DFT (r2SCAN) run on CuGeNS (R3m) finished: computed electronic band gap = 0.0 eV
DFT (r2SCAN) run on Ti2Ta3V3 (Immm) finished: average volume per atom = 16 Å3/atom
N12-SX run on ZnSiO₃ (zinc metasilicate) (Pnma) finished: computed direct band gap = 6.074 eV, median ħω of optical transitions = 14.44 eV
MACE-MPA-0 (machine-learned potential) run on W₂Ta₃Ni (Cm) finished: E_form = 0.2 eV/atom
MACE-MPA-0 (machine-learned potential) run on CuFeBr2I2 (P1), +2% biaxial strain in the (001) plane finished: strain energy Es = 0.558 meV/atom, direction-averaged in-plane stress σip (positive for tension) = 0.122 GPa
AM05 run on Ta6FeP2 (P-62m) finished: average DOS within approximately ±0.2 eV of the Fermi level = 0.698 states/eV per atom
PET-OMat-S (machine-learned potential) run on Fe₂Pd₇ (P6̄2m) finished: G_VRH = 51.38 GPa, isotropic Young's modulus in the Voigt–Reuss–Hill (VRH) scheme = 138.1 GPa, single-crystal elastic constant C11 = 242.1 GPa, single-crystal elastic constant C12 = 120.2 GPa, single-crystal elastic constant C13 = 91.31 GPa, single-crystal elastic constant C33 = 240.4 GPa
DFT (r2SCAN) run on CdZn₄S₂Se₃ (R3m) finished: mh* (harmonic average over directions) = 0.323 m_e
PBEsol+DMFT run on V₃WCN₂ (Imm2) finished: maximum long-time d-shell magnetic moment in the paramagnetic phase = 0.268 Bohr magnetons, maximum equal-time d-shell moment = 1.791 Bohr magnetons, ratio of the quasiparticle effective mass to the band mass = 1.310
rev-vdW-DF2 run on GaSb₃S₃Te₃ (Pm), uniaxially strained by -1.5% along [010] finished: reflectance at 589 nm = 59.63 %, index of refraction at 589 nm = 4.481, index of refraction at 193 nm = 1.344, imaginary refractive index (193 nm) = 1.695
MS-PBEl run on CaFeCoC2 (I-4m2) finished: E_form = 0.0 eV/atom
hybrid DFT (HSE06) run on o-MAX TiMo₂AlC₂ (remark: without LO-TO splitting) finished: highest Γ-point phonon frequency = 759 cm^-1 [measured: highest zone-centre phonon 704.2 cm⁻¹ (powder, Raman)]
LAK run on WNb₂S₆ (P6̄m2), under 0.5 GPa pressure finished: average DOS within approximately ±0.2 eV of the Fermi level = 0.580 states/eV per atom
r2SCAN-L run on In2SbAs (P-6m2), at 4 GPa finished: average DOS within approximately ±0.4 eV of the Fermi level = 0.417 states/eV per atom
PET-OMat-S (machine-learned potential) run on MoCr₃B₄ (Pm) finished: bulk modulus B = 278 GPa
DFT (r2SCAN) run on Pb₂CdSn₂S₅ (R3̄m), (0001) in-plane biaxial strain of +1%, no out-of-plane cell relaxation finished: strain energy Es = 1.918 meV/atom, direction-averaged in-plane stress σip (positive for tension) = 1.353 GPa